Calculated properties

Measurements on CrSi2 (P6422) find a bulk modulus of 172 GPa (single crystal). At the GGA-PBEsol level, hexagonal chromium disilicide shows a bulk modulus K of 211 GPa.
According to PET-MAD-S 1.6 (machine-learned potential), Rb2AcYTe3S in Pm has a bulk modulus K of 28 GPa.
According to PET-MAD-S 1.6 (machine-learned potential), Mo5GeSi4 in P4/mmm has a bulk modulus K of 200 GPa.
At the GGA-PBEsol level, ZrVRu2 in P4/mmm shows a bulk modulus K of 225 GPa.
At the PET-OMAD-S (machine-learned potential) level, CrB-type yttrium monosilicide in Cmcm shows a bulk modulus K of 88 GPa.
According to HSE, ZrRhCoAl in F-43m (remark: not the ground state) has a bulk modulus K of 165 GPa.
According to r²SCAN+D3(BJ), NaTaOCl4 in C2 has a bulk modulus K of 24 GPa.
At the r²SCAN level, titanium sesquisulfide in C2/m shows a bulk modulus K of 89 GPa.
At the GGA-PBEsol level, K2TiRuO6 in Fm-3m shows a bulk modulus K of 179 GPa.
At the GGA-PBEsol level, Zr4SeS3 in I4mm shows a bulk modulus K of 118 GPa.
At the GGA-PBEsol level, Ti3TaIn2C2 in P3m1 shows a bulk modulus K of 152 GPa.
According to HSE, Si5Sn in P3m1 has a bulk modulus K of 84 GPa.
According to PET-OMat-S (machine-learned potential), Al2In2P3Sb in Pmm2 has a bulk modulus K of 61 GPa.
According to LDA, Cs2PbCl2At2 in I4/mmm has a bulk modulus K of 19 GPa.
According to PET-MAD-S 1.6 (machine-learned potential), MgTiCu4 in F-43m has a bulk modulus K of 120 GPa.
According to MACE-MPA-0 (machine-learned potential), Ba5Sb2OTe in P4/mmm has a bulk modulus K of 32 GPa.